First-principles data

Compound  Space group  System  Method  Volume [Å³/atom]  measured
Pd2Na  Fd-3m, No. 227  -  PET-MAD-S 1.6 (machine-learned potential)  17.7  -
Au2MgSrSi2  P-3m1, No. 164  -  PET-OMAD-S (machine-learned potential)  19.8  -
antiperovskite AlY3C  -  -  SevenNet-l3i5 (machine-learned potential)  23.4  -
Sn3Cu4Mg4Sb  P-43m, No. 215  -  PBEsol  19.4  -
GaAuSe2  P1, No. 1  -  rVV10  25.4  -
half-Heusler PtMgSb  -  -  PET-OMat-S (machine-learned potential)  21.4  -
Al3BN4  P-43m, No. 215  pressurized to 4.5 GPa  PET-OMAD-S (machine-learned potential)  9.1  -
ReB2-type RuB2  P63/mmc  -  r²SCAN-L  9.0  RuB2 (Pmmn): volume = 8.97 Å³/atom (diffraction)
CdPb4Te5  Immm, No. 71  -  PET-OMat-S (machine-learned potential)  34.1  -
Al2GaP3  R3  -  GFN1-xTB (tight binding)  21.7  -
Li2B  R-3m, No. 166  -  BLYP  14.8  -
SnZrO4  C2/m, No. 12  -  PET-OMat-S+D3(BJ) (machine-learned potential)  14.7  -
Al4NAs3  Pmm2, No. 25  -  SOGGA  18.8  -
InAgCa2  P4/mmm, No. 123  -  MS0  27.1  -
NbSiP  P4/nmm, No. 129  -  PET-OMAD-S (machine-learned potential)  14.9  -
ZnBeSe2  P3m1, No. 156  ε_[0001] = -4.5%, uniaxial  PBEsol  19.2  -
BaPtBiO6  P312  -0.5% uniaxial strain along [11-20]  PBEsol  16.2  -
Ir3LaB2  P6/mmm, No. 191  -  AM05+U  13.6  volume = 13.82 Å³/atom (diffraction)
ZrHfO  P3m1, No. 156  -  SCAN+rVV10  15.4  -
LiMgZrAu  F-43m  -  r²SCAN  17.8  -
BaP3  C2/m, No. 12  -  AM05  24.4  -
AlGa2As2Sb5  R3m, No. 160  -  SCAN+rVV10  29.6  -
SrGeSSe  P4/mmm  -  r²SCAN  25.8  -
SnCoCl5F  P1, No. 1  pressurized to 1 GPa  PET-OMat-S (machine-learned potential)  21.8  -